DFT results

Hg₂Cd₄Se₅Te in P3m1, no. 156, keeping the Hg₂Zn₄Se₅Te lattice by DFT-HSE06 → computed smallest valence-to-conduction band gap at the same k-point 0.328 eV
InAlPAs in Pmm2, no. 25, strained +5.4% in shear between [100] and [010] by DFT (LDA) → computed smallest valence-to-conduction band gap at the same k-point 0.728 eV
MnPS₃ in C2/m, no. 12 by PBE+D2 → computed smallest valence-to-conduction band gap at the same k-point 0.479 eV; vs expt.: band gap 3.0 eV
GaAlAsSb in Pmm2 by DFT-HSE06 → computed smallest valence-to-conduction band gap at the same k-point 1.037 eV
clinocervantite (SbO₂), ε_[001] = +0.8%, uniaxial by HSE06@PBE → computed smallest valence-to-conduction band gap at the same k-point 3.349 eV; vs expt.: unstrained SbO2 (Pna21): band gap 3.26 eV (powder, UV-vis absorption at room temperature)
R-Nb₂O₅, (001) biaxial strain, ε = -2% by HSE06@PBE (remark: doubtful: the result may owe much to the strain of another method's geometry) → computed smallest valence-to-conduction band gap at the same k-point 5.189 eV; vs expt.: unstrained Nb2O5 (orthorhombic, Pbam): band gap 3.5 eV
GeSi₅N₈ in I4̄, no. 82 by DFT-HSE06 → computed smallest valence-to-conduction band gap at the same k-point 5.269 eV
Sn₄SSeTe₂ in Pm, no. 6 by rev-vdW-DF2 → computed smallest valence-to-conduction band gap at the same k-point 0.677 eV